With GGA-PBEsol, we obtain for wurtzite SiGe (P63mc) (-1.6% biaxial strain in the (0001) plane) an out-of-plane strain ε⊥ for the (0001) orientation of 0.510 %. With GGA-PBEsol, we obtain for Nb2Si3C5 (R3m) a near-Fermi-level density of states (DOS, window half-width ≈ 0.2 eV) of 0.375 states/eV per atom. With HSE06@PBE, we obtain for h-boron nitride (under biaxial strain of -2% in the (0001) plane) a computed lowest direct bandgap of 5.004 eV. Experimentally, BN (hexagonal (h-BN), P63/mmc) has a smallest direct gap of 6.45 eV (film, doped, 300 K, photocurrent excitation spectroscopy). With HSE06, we obtain for CsMnBi (P4/nmm) (at the lattice parameters of RbMnBi) a computed lowest direct bandgap of 1.320 eV and a largest atomic spin magnetic moment of 4.407 μB. Experimentally, CsMnBi (P4/nmm) has an ordered moment of 4.33 μB (for Mn, at 8.5 K, by neutron diffraction, on a powder). Calculations on Cd7HgSe8 (Cm) with Stillinger-Weber (force field) (remark: without LO-TO splitting) yield an ω_max(Γ) of 257 cm-1. With RPBE, we obtain for Sr2LaRuO6 (R-3) (remark: not the ground state) a formation energy of -2.4 eV/atom. With GGA-PBE, we obtain for Mg2TiSiO6 (R3) a computed lowest direct bandgap of 3.532 eV. Calculations on Mn3AlC (Pm-3m) (collinear AFM, moments changing sign from one (111) plane to the next) with TPSS yield a net magnetic moment μ of 0.0 Bohr magnetons per atom. In the lab, Mn3AlC (Pm-3m) shows a saturation moment per atom of 0.726 μB (powder, 77 K, Faraday balance).